First-principles data

Q: What does OFR2 give for hexagonal Sc-Y compound Sc2Y in P6/mmm?
A: The heat of formation is 0.07 eV atom⁻¹.

Q: What does rVV10 give for triclinic BiAg2NaBrCl5 in P1 (remark: doubtful: it includes the strain energy of another functional's geometry)?
A: The heat of formation is -1.08 eV atom⁻¹.

Task: estimate the PET-OMAD-S+D3(BJ) (machine-learned potential) result for rhombohedral CdCaAsCl in R-3m.
Answer: heat of formation -1.31 eV atom⁻¹

Task: estimate the DFT-r2SCAN result for tetragonal Mg-Ir-In compound MgIr2In in P4/mmm.
Answer: heat of formation -0.31 eV atom⁻¹

Task: estimate the DFT-PBEsol result for tetragonal ordered Zr0.5Ti2.5Sn in I4/mmm.
Answer: heat of formation -0.32 eV atom⁻¹

Task: estimate the DFT-PBEsol result for tetragonal Ti-Pt-Pd compound Ti2PtPd in P4/mmm.
Answer: heat of formation -0.76 eV atom⁻¹

Task: estimate the rVV10 result for monoclinic Nb3SeS8 in C2/m.
Answer: heat of formation -0.77 eV atom⁻¹

Task: estimate the DFT-PBEsol result for BaMnWO6 in P312.
Answer: heat of formation -2.36 eV atom⁻¹

Q: What does DFT (LDA) give for rhombohedral Ge3La2S6 in R3m (remark: doubtful: it includes the strain energy of another functional's geometry)?
A: The heat of formation is -1.00 eV atom⁻¹.

Q: What does DFT-r2SCAN give for orthorhombic VRb2I3F in Immm?
A: The heat of formation is -1.82 eV atom⁻¹.

Task: estimate the DFT-PBEsol result for tetragonal hafnium tungsten oxide HfWO4 in I4_1md.
Answer: heat of formation -2.61 eV atom⁻¹

Q: What does MS-PBEl give for MoRu in P21/m (remark: doubtful: it includes the strain energy of another functional's geometry)?
A: The heat of formation is 0.16 eV atom⁻¹.

Q: What does DFT-PBEsol give for trigonal Mo4TaCN4 in P3m1?
A: The heat of formation is -0.63 eV atom⁻¹.

Q: What does rVV10 give for trigonal Sn3ZrS4Se4 in P3m1?
A: The heat of formation is -0.63 eV atom⁻¹.

Q: What does DFT (LDA) give for NiTeSe in Pmn21?
A: The heat of formation is -0.27 eV atom⁻¹.

Q: What does DFT-HSE06 give for orthorhombic Sr-Ag-Ga-In compound SrAg2GaIn in Imm2?
A: The heat of formation is -0.31 eV atom⁻¹.

Task: estimate the DFT-r2SCAN result for orthorhombic Ni-Au-In compound Ni2AuIn3 in Cmmm.
Answer: heat of formation -0.23 eV atom⁻¹

Q: What does r2SCAN+D3(BJ) give for NaSnAs in P63mc?
A: The heat of formation is -0.43 eV atom⁻¹.

Task: estimate the MACE-MPA-0 (machine-learned potential) result for rhombohedral manganese calcium selenide MnCaSe2 in R-3m (remark: not the ground state).
Answer: heat of formation -1.17 eV atom⁻¹

Q: What does optPBE-vdW give for Cu2HgSnTeSe3 in Cm?
A: The heat of formation is -0.21 eV atom⁻¹.

Task: estimate the PET-OMAD-S (machine-learned potential) result for Lu3ScZn2In2 in I4mm.
Answer: heat of formation -0.43 eV atom⁻¹

Task: estimate the SCAN result for Hf2Zr2C in P4/mmm.
Answer: heat of formation -0.33 eV atom⁻¹

Task: estimate the vdW-DF3-opt2 result for tetragonal Ca-Hf-Ga compound CaHfGa in P4/nmm.
Answer: heat of formation -0.28 eV atom⁻¹

Q: What does DFT-PBEsol give for HgZn2SeTe2 in P3m1?
A: The heat of formation is -0.35 eV atom⁻¹.

Task: estimate the DFT-PBEsol result for orthorhombic Y-Ni-Zn compound Y2NiZn in Amm2.
Answer: heat of formation -0.35 eV atom⁻¹

Q: What does DFT-PBEsol give for monoclinic niobium sulfide Nb2S5 in C2/c?
A: The heat of formation is -0.80 eV atom⁻¹.

When ScB2 (P6/mmm) is measured, the formation enthalpy is -307 kJ/mol (298 K, solute-solvent drop calorimetry).
Q: What does DFT-PBEsol give for AlB2-type scandium diboride?
A: The heat of formation is -0.89 eV atom⁻¹.

Task: estimate the r2SCAN+D4 result for monoclinic bismuth aluminum oxide BiAlO3 in Cm.
Answer: heat of formation -2.32 eV atom⁻¹

Q: What does DFT (LDA) give for monoclinic magnesium niobium selenide Mg2Nb2Se7 in C2/m?
A: The heat of formation is -0.64 eV atom⁻¹.

Q: What does DFT-PBEsol give for tetragonal Mo-Pt-Ni compound MoPtNi2 in I4/mmm?
A: The heat of formation is -0.16 eV atom⁻¹.

Q: What does BEEF-vdW give for trigonal Y-Sc-Zr compound YScZr in P3m1?
A: The heat of formation is 0.09 eV atom⁻¹.

Task: estimate the DFT-HSE06 result for cubic Cd-Rh-In compound CdRh2In in Fm-3m.
Answer: heat of formation -0.51 eV atom⁻¹